{"formula": "1T-platinum(IV) sulfide", "sg": "P-3m1, #164", "experiment": "volume 18.26 Å³/atom (diffraction)", "xc": "HSE06+D3(BJ)", "volume per atom [Å3/atom]": 17}
{"formula": "Pb2HgSnS4", "sg": "Pmm2, #25", "xc": "PET-OMAD-S (machine-learned potential)", "volume per atom [Å3/atom]": 24}
{"formula": "YSeO3F", "sg": "P21/m, #11", "xc": "DFT-PBEsol", "remark": "without LO-TO splitting", "ω_max(Γ) [1/cm]": 838}
{"formula": "Hf2NbSi", "sg": "P4/mmm, #123", "xc": "DFT-PBEsol", "bulk elastic modulus [GPa]": 143}
{"formula": "In5Al2P7", "sg": "R3m, #160", "xc": "DFT-PBEsol", "remark": "doubtful", "static dielectric constant": 13}
{"formula": "NbMo", "sg": "Cmmm, #65", "xc": "DFT-PBEsol", "bulk elastic modulus [GPa]": 232}
{"formula": "IrPt3", "sg": "P4/mmm", "xc": "DFT-HSE06", "density of states N(E) averaged over approximately EF ± 0.2 eV [states/eV per atom]": 1.010}
{"formula": "Sc2AlHg", "sg": "Fm-3m, #225", "case": "constrained to the Sc2AlIn lattice", "xc": "DFT-r2SCAN", "density of states N(E) averaged over approximately EF ± 0.2 eV [states/eV per atom]": 0.744, "mean carrier speed at the Fermi energy [10⁵ m/s]": 3.201}
{"formula": "HfZrAu4Cu2Zn4", "sg": "C2/m", "xc": "DFT-PBEsol", "enthalpy of formation [eV atom⁻¹]": -0.3}
{"formula": "Fr2CdTe2", "sg": "Ibam, #72", "case": "constrained to the Fr2ZnTe2 lattice", "xc": "DFT-r2SCAN", "frequency of the lowest Γ-point optical mode (negative values denote imaginary frequencies) [1/cm]": 32.66, "direction-averaged optical dielectric constant": 4.644, "static refractive index n(0) averaged over directions": 2.155}
{"formula": "SnSiAs2", "sg": "I-42d", "xc": "DFT-r2SCAN", "volume per atom [Å3/atom]": 24}
{"formula": "InGaAlSb3", "sg": "Cc, #9", "xc": "HISS", "volume per atom [Å3/atom]": 30}
{"formula": "La2InGa", "sg": "P4/mmm, #123", "xc": "DFT-PBEsol", "Debye temperature from elastic wave velocities [K]": 203.6}
{"formula": "Sr3Cr2O6", "sg": "I4/mmm", "xc": "DFT-PBEsol", "volume per atom [Å3/atom]": 13}
{"formula": "CsHO", "sg": "Cmc21, #36", "case": "-1.5% isotropic strain within the (001) plane", "xc": "DFT-r2SCAN", "cell length a [Å]": 4.268, "b lattice parameter [Å]": 11.24, "lattice parameter c [Å]": 4.573, "crystallographic density Dx [g cm⁻³]": 4.538, "average nearest-neighbor distance [Å]": 1.627, "minimum first-shell distance around H [Å]": 0.971}
{"formula": "L12 Ni3Co", "experiment": "Co0.25Ni0.75 (alloy, Fm-3m): saturation moment per atom 0.89 μB", "xc": "vdW-DF2", "total magnetic moment per atom [μB/atom]": 0.9}
{"formula": "CaMgBiH", "sg": "P4/nmm, #129", "xc": "LDA+SOC", "frequency of the lowest Γ-point optical mode (negative values denote imaginary frequencies) [1/cm]": 63.53}
{"formula": "MgNi2Ga", "sg": "P4/mmm", "xc": "SCAN", "volume per atom [Å3/atom]": 12}
{"formula": "AgCuCdSnSeS3", "sg": "P1", "case": "-1.5% biaxial strain in the (010) plane", "xc": "DFT-HSE06", "volume per atom [Å3/atom]": 24}
{"formula": "CdSiN2", "sg": "I-42d, #122", "case": "P = 15 GPa", "xc": "HISS", "calculated smallest valence-to-conduction band gap at the same k-point [eV]": 4.821}
{"formula": "NbVFe", "sg": "Imma, #74", "xc": "HSEsol", "calculated energy gap [eV]": 0.0}
{"formula": "ZnHfS2O", "sg": "Cc, #9", "xc": "DFT-PBEsol", "direction-averaged optical dielectric constant": 8.219, "static refractive index n(0) averaged over directions": 2.867}
{"formula": "CuAu-type copper gallium selenide", "experiment": "CuGaSe2 (I-42d): formation enthalpy -316.6 kJ/mol", "xc": "rMS-RPBEl", "enthalpy of formation [eV atom⁻¹]": -0.4}
{"formula": "Ti3Mo", "sg": "Immm, #71", "case": "constrained to the V3Mo lattice", "xc": "DFT-PBEsol", "average nearest-neighbor distance [Å]": 2.521, "mean distance d_avg of the 8 nearest atoms from the Ti site [Å]": 2.620}
{"formula": "CaLaPdZn2", "sg": "Imm2, #44", "case": "-1.2% isotropic strain within the (100) plane", "xc": "DFT-PBEsol", "volume per atom [Å3/atom]": 21}
{"formula": "BaBi2Al2O7", "sg": "R32, #155", "xc": "HSE06+BSE", "lowest direct exciton binding energy [eV]": 0.761, "optical gap (lowest bright exciton) [eV]": 3.919, "RI at 589 nm (incl. excitons)": 2.022}
{"formula": "Mg4NbS3O2", "sg": "Cm, #8", "xc": "SG4", "remark": "doubtful: the cell and its end members may not have kept one structure", "formation energy referenced to the I4/m phases of Mg4NbO5 and Mg4NbS5 [meV atom⁻¹]": 132.4}
{"formula": "scandium disilicide", "sg": "Cmcm, #63", "experiment": "ScSi2 (P6/mmm): volume 14.97 Å³/atom (diffraction)", "xc": "r2SCAN+D3(BJ)", "volume per atom [Å3/atom]": 16}
{"formula": "magnesium metagermanate", "sg": "P21/m, #11", "case": "+2.4% isotropic strain within the (001) plane", "experiment": "unstrained MgGeO3 (C2/c): volume 10.88 Å³/atom (293 K, diffraction)", "xc": "rVV10", "volume per atom [Å3/atom]": 13}
{"formula": "Ba2PdPtH8", "sg": "C2/m, #12", "xc": "DFT-PBEsol", "frequency of the lowest Γ-point optical mode (negative values denote imaginary frequencies) [1/cm]": 50.50}
{"formula": "Ba3HfZr2O9", "sg": "P-3m1, #164", "xc": "DFT-HSE06", "calculated energy gap [eV]": 4.9}
{"formula": "MgBeCd4Se2Te4", "sg": "C2, #5", "xc": "DFT-r2SCAN", "direction-averaged optical dielectric constant": 6.748, "static refractive index n(0) averaged over directions": 2.598}